Cu2Ni (space group P-3m1), +2.25% uniaxial strain along [11-20]; CHGNet 0.3.0 (machine-learned potential); energy relative to the unstrained structure: 2.034 meV/atom; σ (uniaxial, tension positive): 2.257 GPa
zincblende BeS, -0.5% biaxial strain in the (111) plane; PET-OMat-S (machine-learned potential); mean atomic volume: 14.4 Å³ per atom
MgSrBaSb2 (space group Cmc2_1); HISS; theoretical direct band gap: 1.506 eV; hole effective mass (harmonic mean over directions): 0.372 m₀
Hg5S2Se3 (space group Imm2); hybrid DFT (HSE06); theoretical electronic band gap: 0.00 eV
InRuZr2 (space group P4/mmm); optB86b-vdW; density of states within about 0.2 eV of the Fermi energy: 0.869 states/eV per atom; ⟨vF⟩: 2.749 10⁵ m/s
Au2Pt (space group C2/m), +2.4% uniaxial strain along [100], other dimensions held; CHGNet 0.3.0 (machine-learned potential); lowest zone-center optical phonon frequency (negative if imaginary): 15.06 cm^-1
Zr4P2Se3S (space group Pm), -1.5% uniaxial strain along [100]; r2SCAN+D3(BJ) (remark: without LO-TO splitting); highest optical phonon frequency at Γ: 386 cm^-1
PbK2Se2 (space group P-3m1); DFT (r2SCAN); mean atomic volume: 33.2 Å³ per atom
Cu7Ga (space group Fm-3m); hybrid DFT (HSE06); formation energy: -0.07 eV/atom
AuBa2O2Cl (space group R-3m); PET-MAD-S 1.6 (machine-learned potential); C44: 10.07 GPa; polycrystalline Poisson's ratio ν (Hill average): 0.362; aggregate compressional wave velocity VP: 3.277 km/s; aggregate shear-wave velocity VS: 1.523 km/s; Debye temperature from elastic wave velocities: 172.0 K
Zn3MgSe3Te (space group P3m1), +1% biaxial strain in the (11-20) plane, other dimensions held; DFT (PBEsol) (remark: without LO-TO splitting); highest optical phonon frequency at Γ: 293 cm^-1
MnB (space group Cmcm); DFT (r2SCAN); mean atomic volume: 8.3 Å³ per atom; vs measured: MnB (Pnma): volume 8.58 Å³/atom (diffraction)